DFT results

Q: What does r2SCAN give for CuZr in Cm?
A: The V/N is 17.4 Å³/atom.

Q: What does PBE+D3(BJ) give for AlBiO3 in No. 160 ((0001)-plane biaxial strain: +3%)?
A: The V/N is 11.8 Å³/atom.

As measured, Nb2SrBa3O9 (P63/mmc) has a volume of 16.33 Å³/atom (diffraction).
Q: What does PET-OMat-S+D3(BJ) (machine-learned potential) give for Nb2SrBa3O9 in No. 194?
A: The V/N is 16.9 Å³/atom.

Task: estimate the r2SCAN result for TaHfC2 in No. 123.
Answer: V/N 11.7 Å³/atom

Task: estimate the r2SCAN result for In3PAs2 in C2221.
Answer: V/N 27.5 Å³/atom

Task: estimate the PBE result for ordered Ge2.5Sn0.5N4 in No. 6 ((100)-plane biaxial strain: +1%).
Answer: V/N 13.6 Å³/atom

In experiments on unstrained Rb0.5Li0.5F (C2/c), the volume is 15.92 Å³/atom (diffraction).
Task: estimate the PET-MAD-S 1.6 (machine-learned potential) result for ordered Rb0.5Li0.5F in No. 15 (uniaxial strain ε = +1% along [100]).
Answer: V/N 15.6 Å³/atom

Q: What does GFN1-xTB (tight binding) give for TiSi5N8 in No. 82?
A: The V/N is 10.4 Å³/atom.

In the lab, NbN (Fm-3m) shows a volume of 10.50 Å³/atom (diffraction).
Q: What does PBE give for NbN (niobium nitride) in No. 186?
A: The V/N is 13.2 Å³/atom.

As measured, unstrained Ir2Sc (Fd-3m) has a volume of 16.53 Å³/atom (diffraction).
Task: estimate the MACE-MPA-0 (machine-learned potential) result for C15 Ir2Sc ((110)-plane biaxial strain: +1.6%).
Answer: V/N 17.0 Å³/atom

When unstrained Y2O3 (Ia-3) is measured, the volume is 14.90 Å³/atom (295 K, diffraction).
Task: estimate the PBE result for A-type yttrium oxide in No. 164 ((0001)-plane biaxial strain: -0.5%).
Answer: V/N 13.7 Å³/atom

Task: estimate the PBE result for Zr3Si3N8 in Pm.
Answer: V/N 13.6 Å³/atom

Experiment gives SiC (R3m) at ambient pressure a volume of 10.36 Å³/atom (diffraction).
Q: What does PBEsol give for 4H-silicon carbide (pressure: 9 GPa)?
A: The V/N is 9.9 Å³/atom.

Task: estimate the r2SCAN result for W2NbTa2C5 in No. 12 (uniaxial strain ε = -0.75% along [001]).
Answer: V/N 10.9 Å³/atom

Task: estimate the MACE-MPA-0 (machine-learned potential) result for InCu7O4 in P2/m.
Answer: V/N 14.2 Å³/atom

Q: What does PET-OMAD-S (machine-learned potential) give for SnPbGe2 in P3m1?
A: The V/N is 30.1 Å³/atom.